At the LDA level, the (11$\bar{2}$0) facet of IrRu [No. 187] (thickness t = 9.6 Å) (remark: doubtful: it includes the strain energy of another functional's geometry) shows a surface energy of 3.87 J m-2.
At the PBE+D4 level, GaS [R3m] shows a theoretical E$_{g}$ of 1.52 eV. Measurements on GaS (3-layer polytype, R3m) find a band gap of 2.53 eV (nanostructure, optical).